First-principles data

Within r2SCAN+rVV10, Cd2Na13 (001) [P-1, no. 2] is found to have a surface energy σ of 0.30 J m⁻².
Within Eliashberg theory (on r2SCAN's linear response, with PBEsol's spin-orbit correction), Zr2HfC2 [C2/c, no. 15] is found to have a λ⟨ω²⟩ (r2SCAN, with any SOC correction) of 609 meV² and an α²F-weighted log-average phonon energy from r2SCAN, including any correction for SOC of 27.6 meV.
Within r2SCAN+rVV10, Ni2BiTe [P-6m2] is found to have a V/N of 18.4 Å3/atom.
Rh4MnMg3 [Pmmm, no. 47] was studied in time-dependent r2SCAN, where its main EELS peak energy (TDDFT) equals 23.9 eV.
Within r2SCAN+U, V2TaO6 [P1, no. 1] is found to have a magnetic moment of 0.00 μ_B/atom.
half-Heusler PtTiGe was studied in evGW0, where its theoretical VBM–CBM gap equals 1.25 eV.
orthorhombic lanthanum rhodium oxide was studied in DD-r2SCANH with spin-orbit coupling, where its bandgap difference (lowest direct − fundamental, DD-r2SCANH) equals 0.00 eV.
Within r2SCAN, the (10-11) surface of CsTe2O6 [R-3m] (remark: may be polar) is found to have a surface energy σ of 0.96 J m⁻².
Ca2O6 [C2/m, no. 12] was studied in r2SCAN+U+rVV10, where its V/N equals 13.2 Å3/atom.
In3Pd2K [P6/mmm, no. 191] was studied in r2SCAN+rVV10, where its bulk modulus B0 equals 60 GPa.
Within r2SCAN, PdMgDy (10-10) [P-62m, no. 189] is found to have a surface energy σ of 1.14 J m⁻².
Within r2SCAN, pyrochlore iridate Y2Ir2O7 (111) is found to have a surface energy σ of 1.45 J m⁻².
Measurements on Sc2Si2O7 (C2/m) find a thermal conductivity of 9.3 W/(m K) (polycrystal, 295 K, steady-state thermoreflectance). Sc2Si2O7 [P21/m] was studied in Boltzmann equation in r2SCAN, where its off-diagonal fraction κOD/κL at 300 K (BTE, r2SCAN) equals 15.03 %, its ratio of maximum to minimum directional lattice thermal conductivity at 300 K from the Boltzmann transport equation with the r2SCAN functional equals 1.20, its lattice contribution to the thermal conductivity along the least conducting axis at 300 K, calculated by solving the BTE with the r²SCAN functional equals 4.23 W/mK, its mean relative phonon linewidth at 300 K (BTE, r2SCAN) equals 3.19 %, its directionally averaged lattice thermal conductivity κL at 300 K from the r2SCAN phonon BTE equals 4.68 W/mK and its isotropically averaged lattice contribution to the thermal conductivity for a crystallite size of 20 nm at 300 K (DFT, r2SCAN) equals 2.56 W/mK.
When K2CO3 (P21/c) is measured, the formation enthalpy is -1151 kJ/mol (298 K, compiled standard value). Within r2SCAN, alpha-salt of tartar is found to have a formation enthalpy of -1.90 eV per atom.
In5La3O12 [Ia-3d, no. 230] was studied in r2SCAN0, where its V/N equals 14.7 Å3/atom.
Cu2HfSe3 [C2/m] was studied in r2SCAN, where its formation enthalpy equals -0.86 eV per atom.
FeSi-type manganese silicide (100) was studied in r2SCAN, where its E_vac − EF equals 4.37 eV.
aluminium diboride [P6/mmm, no. 191] was studied in r2SCAN, where its phonon-limited resistivity at 300 K along the most conductive direction (r2SCAN) equals 3.53 μΩ cm, its maximum-to-minimum directional resistivity ratio from the r²SCAN functional equals 1.19, its electrical resistivity due to phonon scattering at 77 K, calculated with Ziman's formula and the r2SCAN functional equals 0.11 μΩ cm, its r2SCAN relative temperature coefficient of the electron-phonon resistivity, d(ln ρ)/dT, at 300 K equals 0.551 % per K, its τ_Drude (300 K, r2SCAN) equals 14.6 fs and its ħω_p (r²SCAN) equals 9.19 eV.
MgNa2GeO4 [Pc, no. 7] was studied in G0W0 from r2SCAN, with spin-orbit coupling where it matters, averaged at 300 K, over all directions, where its average effective mass of holes in one-shot GW equals 6.35 m₀.
Within r2SCAN, alpha-pentatantalum trisilicide is found to have a shear elastic modulus of 124 GPa and a Young's modulus of 315 GPa.
The (010) surface of Hf2NbAl [Cmcm] was studied in r2SCAN, where its surface energy σ equals 2.09 J m⁻².
PbNiF6 [R-3] was studied in r2SCAN (remark: without scattering by spins), where its lattice contribution to the thermal conductivity along a at 300 K (Boltzmann transport, r2SCAN functional) equals 4.62 W/mK, its lattice thermal conductivity along the b axis at 300 K (BTE, r2SCAN) equals 4.62 W/mK, its κL,c(300 K) from DFT (r2SCAN) + phonon BTE equals 6.72 W/mK, its direction-averaged phonon thermal conductivity of the isotopically pure crystal at 300 K from the Boltzmann transport equation with r2SCAN equals 5.32 W/mK and its maximum directional lattice thermal conductivity at 300 K from the Boltzmann transport equation with r2SCAN equals 6.72 W/mK.
Within r2SCAN+U, V4Mn5O12 [C2/c, no. 15] (remark: without LO-TO splitting) is found to have a highest optical phonon frequency at Γ of 667 1/cm.
Within r2SCAN, Ca5B3N6 [Im-3m, no. 229] is found to have a formation enthalpy of -1.27 eV per atom.
In the lab, ZnS (cubic, F-43m) shows a thermal conductivity of 27 W/(m K) (single crystal, undoped). Within Boltzmann equation in r2SCAN+rVV10, wurtzite zinc monosulfide is found to have an off-diagonal fraction κOD/κL at 300 K (BTE, r2SCAN) of 0.19 %, a ratio of maximum to minimum directional lattice thermal conductivity at 300 K from the Boltzmann transport equation with the r2SCAN functional of 1.02, a lattice contribution to the thermal conductivity along the least conducting axis at 300 K, calculated by solving the BTE with the r²SCAN functional of 37.46 W/mK, a mean relative phonon linewidth at 300 K (BTE, r2SCAN) of 1.63 % and a directionally averaged lattice thermal conductivity κL at 300 K from the r2SCAN phonon BTE of 37.74 W/mK.
Within r2SCAN+rVV10, In2Mg2Te5 [P-3m1, no. 164] is found to have a crystallographic density Dx of 5.24 g cm⁻³, an energy above the lowest-energy combination of other phases of 20 meV per atom and a cohesive energy of 3.06 eV per atom.
Within r2SCAN+rVV10, harmonic, AuY5Te4 [I4/m, no. 87] (element: Au) is found to have a square root of the one-axis MSD of gold atoms at 298 K calculated with the r²SCAN functional of 0.091 Å.
Within r2SCAN, HfSiS [P4/nmm, no. 129] is found to have a bulk modulus B0 of 140 GPa.
The (10-12) surface of MnCoGa [P-3m1] was studied in r2SCAN, where its surface energy σ equals 1.68 J m⁻².
Fe6ScGe6 (10-11) [P6/mmm, no. 191] was studied in r2SCAN, where its E_vac − EF equals 4.61 eV.
ZnAuBa [P63/mmc, no. 194] was studied in r2SCAN, where its crystallographic density Dx equals 7.94 g cm⁻³, its energy above the lowest-energy combination of other phases equals -2 meV per atom, its cohesive energy equals 2.90 eV per atom and its DOS at the Fermi level equals 0.71 per eV per atom.
CdSr3O4 [Pm-3m, no. 221] (start: r²SCAN) was studied in G0W0 from r2SCAN, where its lowest direct Eg^QP (G0W0 from r2SCAN) equals 2.58 eV and its difference between the direct and fundamental band gaps (G0W0 from r2SCAN) equals 0.52 eV.